First-principles data

Calculations on a two-dimensional (2D) nanosheet of SnPt2S2Te3Se (-2.4% uniaxial strain along the shortest lattice vector) with vdW-DF-cx yield a mean electron effective mass of 0.81 m_e.
With r²SCAN, we obtain for Ti3Al5 intermetallic (space group Pmmm, #47) a formation energy of -0.46 eV/atom.
With PBE+U, we obtain for NaNiTeO4 (space group Imma, #74) a lattice constant a of 6.344 Å, a lattice constant b of 6.652 Å and a lattice constant c of 8.859 Å.
With LAK, we obtain for HfZrSn2S4Se4 (space group P3m1, #156) (remark: doubtful: it includes the strain energy of another functional's geometry) a formation energy of -1.06 eV/atom.
Calculations on barium titanium tin sulfide (BaTi2SnS6) (space group P4/mmm, #123) with PET-OMAD-S (machine-learned potential) yield a lowest optical phonon at the zone centre (negative if imaginary) of -131.4 cm⁻¹.
With GGA-PBE, we obtain for MgZn5O6 (space group P3m1) (-0.8% biaxial strain in the (10-10) plane) (remark: doubtful: the differences between the cells may be largely numerical noise or rounding) a hole mass (harmonic mean over directions) of 0.602 m_e.
With PET-MAD-S 1.6 (machine-learned potential), we obtain for W6ZnSiSe6 (space group P-6, #174) (ε_[0001] = +0.75%, uniaxial) an energy relative to the unstrained cell of 0.759 meV/atom and a uniaxial stress, positive in tension of 1.666 GPa.
Calculations on CuCo intermetallic (space group P-6m2, #187) with MACE-MPA-0 (machine-learned potential) yield an elastic constant C44 of 46.98 GPa, a Poisson's ratio (Hill average) of 0.337, a longitudinal speed of sound in a polycrystal of 5.210 km/s, a transverse speed of sound in a polycrystal of 2.581 km/s and an elastic Debye temperature of 382.8 K.
Calculations on iron platinum boride (Fe3PtB2) (space group Fmm2, #42) with GGA-PBEsol yield a net magnetic moment of 1.05 μB/atom.
With PBEsol+D3(BJ), we obtain for silver sulfide (Ag2S) (space group Fm-3m, #225) (remark: doubtful) a lowest optical phonon at the zone centre (negative if imaginary) of 109.0 cm⁻¹.
Calculations on β-tin-type InSb (space group I-4m2, #119) with PET-OMat-S (machine-learned potential) yield a volume of 28.3 Å³/atom. Experiment gives InSb (F-43m) a volume of 33.98 Å³/atom (diffraction).
Calculations on CoNi2Cu intermetallic (space group P3m1, #156) with MACE-MPA-0 (machine-learned potential) (remark: without LO-TO splitting) yield a highest zone-center phonon frequency of 273 cm-1.